DFT results

Calculations on chalcopyrite BeGeN$_2$ with PBEsol yield a static relative permittivity of 9.5.
Calculations on tetragonal NaBaAgSnS$_4$ (I$\bar{4}$) (2 GPa) with PBEsol yield a static relative permittivity of 12.0.
Calculations on tetragonal BaSrCu$_2$S$_2$F$_2$ (P4mm) (+3.6% shear deformation between [110] and [001]) with r2SCAN yield a static relative permittivity of 13.0.
Calculations on K2Mg2PAs (P4mm) with PBEsol yield a static relative permittivity of 11.7.
Calculations on tetragonal strontium tungstate (+1.5% strain along the [110] axis, no transverse cell relaxation) with PBEsol yield a static relative permittivity of 9.6. As measured, unstrained SrWO4 (I41/a) has a static permittivity of 8.6 (powder, microwave permittivity measurement).
Calculations on monoclinic SrIn$_2$I$_4$ (C2/m) (2 GPa) with r2SCAN yield a static relative permittivity of 14.1.
Calculations on trigonal Cs$_2$AgRhCl$_6$ (P$\bar{3}$m1) ((10$\bar{1}$0) biaxial strain, ε = -2%) with r2SCAN yield a static relative permittivity of 6.6.
With r2SCAN, we obtain for BeCdSSe (Pmc21) a static relative permittivity of 9.1.